Formula	Space group	Functional	Result	experimental value
Pb3MgSe2Te2	R3m	mBEEF	calculated band gap 0.8 eV	-
SrPtAs2	P2/m	HSE06	calculated band gap 0.0 eV	-
Y2LuAlS6	R3	MACE-MPA-0+D3(BJ) (machine-learned potential)	mean atomic volume 22 Å³ per atom	-
Cu2GeS3	P31m	r2SCAN	enthalpy of formation -0.3 eV atom⁻¹	Cu2GeS3 (Cc): formation enthalpy -214 kJ/mol (by electromotive force measurements)